DyRu2P2 in I4/mmm
functional: r²SCAN
lowest ω_opt(Γ) (< 0 if imaginary): 116.6 cm^-1

KGeTaO5 in C2/c
functional: optB88-vdW
theoretical smallest valence-to-conduction band gap at the same k-point: 3.457 eV

LiBiTe2 in R-3m
functional: LDA
remark: doubtful: it includes the strain energy of another functional's geometry
formation energy from the elements: -0.51 eV/atom

Mg2Cd4S3Se3 in P3m1, at 1.5 GPa
functional: PBEsol
volume: 25.0 Å3/atom

Mg3GaO in Pm-3m
functional: PBEsol
formation energy from the elements: -1.01 eV/atom

BAl3N2P2 in P3m1
functional: HSE06
remark: without LO-TO splitting
ω_max(Γ): 1233 cm^-1

KNaZn3O4 in Cm
functional: PBEsol
remark: doubtful
static ε_r: 10.9

ordered Ga0.25Al0.75N in P-4m2, -3.6% biaxial strain in the (001) plane
functional: r²SCAN
theoretical smallest valence-to-conduction band gap at the same k-point: 4.099 eV
experiment: Ga0.25Al0.75N (alloy, wurtzite, P63mc): band gap 5.25 eV (film, 300 K, deep-UV photoluminescence)

Li3Nb2VCo3Al3 in Imm2
functional: PBEsol
remark: doubtful
harmonic average of the effective mass of holes over crystal directions: 0.372 mₑ

Sr2ScBiO6 in R-3
functional: r²SCAN
lattice parameter a: 5.833 angstrom
unit-cell edge length c: 14.09 angstrom
ρ: 6.303 g/cm³
average nearest-neighbor distance: 2.176 angstrom

AgB in R-3m
functional: HSE06
remark: doubtful
average Fermi velocity: 10.17 10⁵ m/s

Cs2SrF4 in I4/mmm, at 2 GPa
functional: r²SCAN
theoretical smallest valence-to-conduction band gap at the same k-point: 6.730 eV

lutetium stannate in C2/m
functional: PBEsol
volume: 15.4 Å3/atom

ordered CaZnSe0.5S1.5 in C2
functional: WC
remark: doubtful: it includes the strain energy of another functional's geometry
formation energy from the elements: -1.31 eV/atom

NaGaO2 in I-42d
functional: HSE06
volume: 13.0 Å3/atom
experiment: NaGaO2 (Pna21): volume 13.12 Å³/atom (diffraction)

TiIrNiZn in I-4m2
functional: PBEsol
elastic stiffness c13: 193.7 GPa
elastic stiffness c33: 274.7 GPa
elastic stiffness c44: 114.9 GPa
polarization-averaged intraband plasma energy: 4.586 eV
intraband plasma energy for polarisation parallel to the basal plane: 2.340 eV
(ρλ)_avg over directions: 12.89 10⁻¹⁶ Ω m²

ordered Si0.5Ge0.5SSe in P21
functional: r2SCAN+D3(BJ)
electron band mass: 0.91 mₑ

TaZr4Zn3 in P4/mmm
functional: LDA
mean density of states in a window of roughly ±0.2 eV centred on E_F: 0.745 states/eV per atom

CsCuClBr in Cmcm
functional: r2SCAN+D4
harmonic average of the effective mass of holes over crystal directions: 3.117 mₑ

CuAl7 in Fm-3m
functional: r2SCAN+SOC
volume: 15.3 Å3/atom

BaPd2Sb in R-3m
functional: PBEsol
elastic stiffness c13: 30.01 GPa
elastic stiffness c33: 84.35 GPa
elastic stiffness c44: 13.23 GPa
polarization-averaged intraband plasma energy: 4.639 eV
intraband plasma energy for polarisation parallel to the basal plane: 5.635 eV
Drude plasma frequency for light polarized along c: 1.035 eV

ordered Hg0.5Zn0.5Se0.75Te0.25 in Cm, on the lattice of Cd2Zn2Se3Te
functional: r2SCAN+rVV10
theoretical energy gap: 0.25 eV

ordered Cd0.4Hg0.6S0.6Se0.4 in Imm2, +1.2% biaxial strain in the (001) plane
functional: r²SCAN
lowest ω_opt(Γ) (< 0 if imaginary): 20.23 cm^-1

ordered WSe1.25Te0.75 in P3m1
functional: r2SCAN+rVV10+SOC
formation energy from the elements: -0.36 eV/atom

ordered Ta0.75Nb0.25 in Fm-3m
functional: rev-vdW-DF2
remark: without LO-TO splitting
ω_max(Γ): 187 cm^-1

InSiTe2S in C2, at 1 GPa
functional: PET-OMat-S+D3(BJ) (machine-learned potential)
volume: 26.6 Å3/atom

Ag2AlBO4 in I-4
functional: PBEsol
G_VRH: 39.44 GPa
modulus of elasticity (Hill average): 109.3 GPa
elastic stiffness c11: 226.2 GPa
elastic stiffness c12: 123.2 GPa
elastic stiffness c13: 138.1 GPa

TaRu5Si4 in P4/mmm, +1.5% biaxial strain in the (110) plane
functional: r2SCAN+SOC
volume: 13.2 Å3/atom

Sc2GeO4 in R-3m
functional: r2SCAN+D3(BJ)
mean density of states in a window of roughly ±0.2 eV centred on E_F: 0.257 states/eV per atom

YInO2S in P4mm
functional: PBEsol
electron band mass: 0.24 mₑ

L12 Fe3Ga in Pm-3m, -2% biaxial strain in the (001) plane
functional: PET-OMat-S (machine-learned potential)
lowest ω_opt(Γ) (< 0 if imaginary): 177.7 cm^-1

Mo5Ru in P4/mmm
functional: r2SCAN+SOC
volume: 15.4 Å3/atom